Simulation summary

Compound & Symmetry & Theory & Remark & Heat of formation [eV atom⁻¹] & experimental value \\
\hline
lithium zinc germanate (Li$_2$ZnGeO$_4$) & C2/m & SevenNet-l3i5 (machine-learned potential) & - & -1.76 & - \\
L12 AuCu3 & Pm-3m & LDA+SOC & - & -0.05 & formation enthalpy = -0.074 eV/atom (320 K) \\
Nd$_4$O$_8$PbSr & Amm2 & DFT (r2SCAN) & doubtful: it includes the strain energy of another functional's geometry & -3.16 & - \\
ordered Sn$_{1.5}$Si$_{0.5}$Pb$_3$ & R3m & DFT (LDA) & - & 0.21 & - \\